* Hg4MgO5 [R3m]: DFT-LDA frequency of the lowest Γ-point optical mode (negative values denote imaginary frequencies) -34.95 cm⁻¹
* beta-NaS, +3% biaxial strain in the (11-20) plane: GGA-PBEsol length of lattice vector a 4.537 Å, lattice parameter c 10.34 Å, mass density 2.035 g cm⁻³, avg. NN distance rNN 2.522 Å, distance from sulfur to the closest atom in its first coordination shell 2.162 Å, maximum first-shell bond length around sulfur 2.162 Å [measured: unstrained NaS (β, Li2O2 type, P63/mmc): a = 4.494, c = 10.228 Å (X-ray diffraction), density = 2.05 g/cm³]
* BaCaCl2F2 [P4mm], +0.8% uniaxial strain along [001]: DFT-LDA (remark: without LO-TO splitting) top zone-centre optical mode 322 cm⁻¹
* cubic S2Ti: PET-OMAD-S+D3(BJ) (machine-learned potential) volume per atom 17.3 A^3/atom [measured: S2Ti (C2/m): volume = 39.12 Å³/atom (diffraction)]